DFT results

Within r²SCAN+U, monoclinic Cs2FeScO4 [Pc] is found to have a mean atomic volume of 20.1 A^3/atom.
AuIn2 [C2/m] was studied in GGA-PBE, where its mean atomic volume equals 24.1 A^3/atom. In the lab, AuIn2 (Fm-3m) shows a volume of 22.91 Å³/atom (diffraction).
LiLaTe2 [R-3m] was studied in r²SCAN+rVV10, where its mean atomic volume equals 31.4 A^3/atom.
SrNiO2 [Cmcm] was studied in r²SCAN, where its mean atomic volume equals 13.8 A^3/atom. As measured, it has a volume of 14.34 Å³/atom (diffraction).
CuAlCl4 [P-42c] was studied in r²SCAN, where its mean atomic volume equals 24.6 A^3/atom. Experiment gives CuAlCl4 (Pna21) a volume of 25.06 Å³/atom (293 K, diffraction).
Within r²SCAN+D4, triclinic PH3S [P-1] is found to have a mean atomic volume of 14.8 A^3/atom.
MgMo2O4 [Fd-3m] was studied in r²SCAN+U+rVV10, where its mean atomic volume equals 12.0 A^3/atom.
C14 MgZn2 was studied in GGA-PBE, where its mean atomic volume equals 16.7 A^3/atom. Measurements on it find a volume of 16.23 Å³/atom (diffraction).
Within r²SCAN, orthorhombic PrPt3Hg5 [Amm2] is found to have a mean atomic volume of 21.4 A^3/atom.
monoclinic Cd3GaSb3 [P21/c] was studied in r²SCAN+rVV10, where its mean atomic volume equals 29.4 A^3/atom.
Within r²SCAN+U, monoclinic Cs3Co2Fe2O8 [C2] is found to have a mean atomic volume of 19.1 A^3/atom.
Within r²SCAN+rVV10, K2CdPb [Cmcm] is found to have a mean atomic volume of 37.6 A^3/atom. Measurements on K2CdPb (Ama2) find a volume of 38.04 Å³/atom (diffraction).
Within GGA-PBE, orthorhombic Cs2AgAs [Cmcm] is found to have a mean atomic volume of 38.4 A^3/atom.
Within r²SCAN, orthorhombic CaSiN2 (calcium silicon nitride) [P212121] is found to have a mean atomic volume of 12.3 A^3/atom. Experiment gives CaSiN2 (Pbca) a volume of 12.11 Å³/atom (150 K, diffraction).
orthorhombic CaMgAu [Pnma] was studied in GGA-PBE, where its mean atomic volume equals 24.0 A^3/atom.
orthorhombic NdNiO3 [Pnma] was studied in GGA-PBE, where its mean atomic volume equals 11.3 A^3/atom. In the lab, it shows a volume of 11.04 Å³/atom (diffraction).